Simulation summary

MgSnN2 (space group I-42d) | r²SCAN | mean atomic volume 14 A^3/atom
TiTmGe (space group #129) | r²SCAN | mean atomic volume 20 A^3/atom
GaCoMn (space group #107) | r²SCAN | mean atomic volume 13 A^3/atom
CsNa3P4O12·4H2O (space group #44) | r2SCAN+rVV10 | mean atomic volume 12 A^3/atom [experiment: volume = 12.39 Å³/atom (diffraction)]
AgPF6 (space group #225) | r2SCAN+rVV10 | mean atomic volume 17 A^3/atom
KBiO2 (space group C2/c) | r²SCAN | mean atomic volume 19 A^3/atom [experiment: volume = 18.92 Å³/atom (diffraction)]
Sc3Ni3Ga (space group Cmcm) | r²SCAN | mean atomic volume 16 A^3/atom
MnTa2 (space group #139) | r²SCAN | mean atomic volume 15 A^3/atom
Mn7SmO12 (space group #204) | r²SCAN | mean atomic volume 10 A^3/atom
C2H6TeSBr4 (space group P-1) | r2SCAN+rVV10 | mean atomic volume 18 A^3/atom [experiment: volume = 18.30 Å³/atom (120 K, diffraction)]
CoLaGe2 (space group #63) | r²SCAN | mean atomic volume 19 A^3/atom
CuCo2Ge2 (space group #156) | r²SCAN | mean atomic volume 13 A^3/atom
Mn9Cu6O20 (space group #8) | r2SCAN+U+rVV10 | mean atomic volume 10 A^3/atom
SnCo8Sc3 (space group #156), no spin | r²SCAN | mean atomic volume 13 A^3/atom
AgBO2 (space group #9) | r²SCAN | mean atomic volume 14 A^3/atom
L12 PtCo3 | r²SCAN | mean atomic volume 12 A^3/atom